Within PET-OMat-S (machine-learned potential), Be₁₂Ni (space group I4/mmm) is found to have a VRH shear modulus G of 74.41 GPa, an E_VRH of 184.7 GPa, an elastic constant C11 of 268.4 GPa, an elastic constant C12 of 60.57 GPa, an elastic constant C13 of 35.45 GPa and an elastic constant C33 of 270.9 GPa.
Within PBE+D4+U, CuTlO₂ (space group P6₃/mmc) (at 12 GPa) (remark: doubtful: it includes the strain energy of another functional's geometry) is found to have an enthalpy with the P4/mmm phase taken as zero of 44.90 meV per atom.
cubic PbTiO₃ (started as Pm-3m) was studied in PBE, where its VRH shear modulus G equals 91.02 GPa, its E_VRH equals 232.2 GPa, its total energy with respect to the P4mm structure equals 41.08 meV per atom, its ν_VRH equals 0.276 and its polycrystalline longitudinal sound velocity equals 6.042 km/s. In the lab, PbTiO3 (P4mm) shows a Young's modulus of 81 GPa (298 K). In the lab, PbTiO3 (perovskite, P4mm) shows a Poisson's ratio of 0.2 (ceramic, approximate).
Within PET-OMat-S (machine-learned potential), ordered NiGe₀.₂₅Si₀.₇₅ (space group R3) is found to have a volume per atom of 11.9 Å³ per atom.
InGa₆Sb₇ (space group R3m) (+1% uniaxial strain along [11-20]) was studied in PET-OMAD-S (machine-learned potential), where its volume per atom equals 29.5 Å³ per atom.
MgSnTe₂ (space group P4/mmm) was studied in PBEsol (remark: without LO-TO splitting), where its highest optical phonon frequency at Γ equals 140 cm^-1.
ordered Cd₀.₅Zn₀.₅Se (space group P3m1) was studied in PBEsol, where its volume per atom equals 25.2 Å³ per atom.
Zr3GeO8 (space group Pmmm) was studied in PBE (remark: without LO-TO splitting), where its highest optical phonon frequency at Γ equals 800 cm^-1.
A two-dimensional crystal of MoW₂Te₆ was studied in PBEsol, where its electron affinity χ equals 3.63 eV.
Within PBEsol, ordered In₀.₅Al₀.₅N (space group P3m1) (+0.8% biaxial strain in the (0001) plane) is found to have a softest optical mode frequency at q = 0 (negative if unstable) of 145.1 cm^-1.
Mn₂CoNi (space group Pmmm) (+2% biaxial strain in the (001) plane, other dimensions held) was studied in PBEsol, where its calculated band gap Eg equals 0.00 eV.
Within PBE+D3(BJ), Hf₂TiSnS₈ (space group Cm) (+3% biaxial strain in the (100) plane) is found to have a first-shell Ti bond distance (max.) of 2.569 Å and an εzz (z normal to the (100) plane) of -1.756 %.
NbSnS₃Se (space group P3m1) was studied in PBE+D3(BJ), where its electronic DOS in a window of about ±0.2 eV centered on the Fermi energy equals 0.426 states/eV per atom.
AlB2-type ScB₂ (-1.5% uniaxial strain along [1-100], other dimensions held) was studied in r2SCAN, where its softest optical mode frequency at q = 0 (negative if unstable) equals 420.7 cm^-1.
Within r2SCAN, ordered Ta₀.₂Nb₀.₈N (space group P6̄m2) (-1.2% biaxial strain in the (11-20) plane) is found to have an electronic DOS in a window of about ±0.2 eV centered on the Fermi energy of 0.069 states/eV per atom, an E_strain of 7.504 meV per atom and a direction-averaged in-plane stress σip (positive for tension) of -9.248 GPa.
Within SevenNet-0+D3(BJ) (machine-learned potential), α-quartz SiO2 (space group P3221) (+2.4% uniaxial strain along [0001]) is found to have a volume per atom of 12.8 Å³ per atom. In experiments on unstrained SiO2 (P3121), the volume is 12.58 Å³/atom (diffraction).
zinc-blende GaN was studied in PBEsol+D3(BJ) (remark: doubtful: it includes the strain energy of another functional's geometry), where its total energy with respect to the P63mc structure equals -243.0 meV per atom.
ordered Cd₀.₅Zn₀.₅S (space group P4̄m2) (-1.5% uniaxial strain along [100]) was studied in PBE, where its lattice constant c equals 5.801 Å, its density ρ equals 4.396 g/cm^3, its average nearest-neighbor distance equals 2.416 Å, its distance from zinc to the closest atom in its first coordination shell equals 2.370 Å, its first-shell Zn bond distance (max.) equals 2.378 Å and its avg. transverse strain εT equals 0.466 %.
Zr₂NTe (space group Pmm2) was studied in PBE (remark: without LO-TO splitting), where its highest optical phonon frequency at Γ equals 343 cm^-1.
Cu₄In₃Sn (space group Pmm2) (-2% uniaxial strain along [100]) was studied in PET-OMat-S (machine-learned potential), where its volume per atom equals 18.1 Å³ per atom.
InAlO₃ (space group R32) (-2% biaxial strain in the (10-10) plane) was studied in HSE06@PBE, where its calculated band gap Eg equals 4.30 eV.
Within HSE06@PBE, GeBi2Sb2Te7 (space group P-3m1) (+3% uniaxial strain along [11-20], other dimensions held) (remark: doubtful: the step to a band edge, which was taken from another method's bands, may not hold here) is found to have a calculated smallest direct gap of 0.369 eV.
Within PBEsol, MnPtGe (space group P4₂/mmc) is found to have a volume per atom of 17.2 Å³ per atom.
AgPO₃ (space group R3̄c) was studied in PBE (remark: doubtful: it includes the strain energy of another functional's geometry), where its E_form equals -0.65 eV/atom.